DFT results

With DD-RSH-CAM, we obtain for monoclinic CaC2 (space group C2/c) (on the lattice of SrC2) a calculated lowest direct bandgap of 5.628 eV.
With r²SCAN, we obtain for tetragonal Lu2SiSe (space group P4/mmm) an average volume per atom of 23 Å3/atom.
With GGA-PBEsol, we obtain for orthorhombic BaSrPdAg (space group Amm2) (+2% biaxial strain in the (001) plane) a lowest optical phonon frequency at Γ (imaginary shown as negative) of 61.21 cm-1.
With LDA, we obtain for orthorhombic CuVO3 (space group Cmcm) an average volume per atom of 13 Å3/atom.
With r²SCAN, we obtain for rhombohedral CdHgZn3S5 (space group R3m) (remark: doubtful) an average ε∞ of 6.033 and an isotropically averaged refractive index n(λ → ∞) of 2.456.
Calculations on tetragonal Pd2AgSn (space group P4/mmm) with MACE-MPA-0 (machine-learned potential) yield a lowest optical phonon frequency at Γ (imaginary shown as negative) of 88.36 cm-1.
Calculations on ZrP (space group Fm-3m) with LDA yield a D(E) averaged from about 0.4 eV below to about 0.4 eV above EF of 0.426 states/eV per atom.
Calculations on Ga2In3As3Sb2 (space group Imm2) with PET-MAD-S 1.6 (machine-learned potential) yield a bulk elastic modulus of 52 GPa.
With r²SCAN, we obtain for cubic CuAgP (space group F-43m) a crystallographic density Dx of 6.972 g cm⁻³, a ⟨dNN⟩ of 2.502 Å, a mean interatomic distance between copper and its 4 nearest neighbouring atoms of 2.502 Å and a mean interatomic distance between silver and its 4 nearest neighbouring atoms of 2.502 Å.
With PBEsol+D3(BJ), we obtain for chalcopyrite ZnSiP2 (space group I-42d) (+0.5% biaxial strain in the (001) plane) a calculated bandgap energy of 1.1 eV. When unstrained ZnSiP2 (I-42d) is measured, the band gap is 2.07 eV (experimental pseudodirect gap quoted from Landolt-Börnstein).
Calculations on trigonal ZrTaGaC (space group P-3m1) with OFR2 yield an average volume per atom of 15 Å3/atom.
With GGA-PBEsol, we obtain for orthorhombic Cs4AuBr3 (space group Cmmm) a G_VRH of 5.41 GPa, an isotropic Young's modulus in the Voigt–Reuss–Hill (VRH) scheme of 14.09 GPa, a Hill-averaged Poisson ratio of 0.301, a polycrystalline longitudinal sound velocity of 2.093 km/s, an aggregate shear-wave velocity VS of 1.116 km/s and a Debye temperature derived from elastic moduli of 103.4 K.
Calculations on SrYCd4 (space group I-4m2) (on the lattice of SrYGa4) with HSE yield a lowest optical phonon frequency at Γ (imaginary shown as negative) of -45.45 cm-1.
With GGA-PBEsol, we obtain for orthorhombic Zr2AuGa (space group Pmmm) a Hill-averaged Poisson ratio of 0.352, a polycrystalline longitudinal sound velocity of 4.337 km/s, an aggregate shear-wave velocity VS of 2.071 km/s and a Debye temperature derived from elastic moduli of 261.9 K.
With GGA-PBEsol, we obtain for cubic Li2PdSb (space group F-43m) an elastic tensor component C44 of 59.04 GPa and a Hill-averaged Poisson ratio of 0.318.
Calculations on ZrPtCuAl (space group F-43m) with r²SCAN yield a formation enthalpy of -0.8 eV/atom.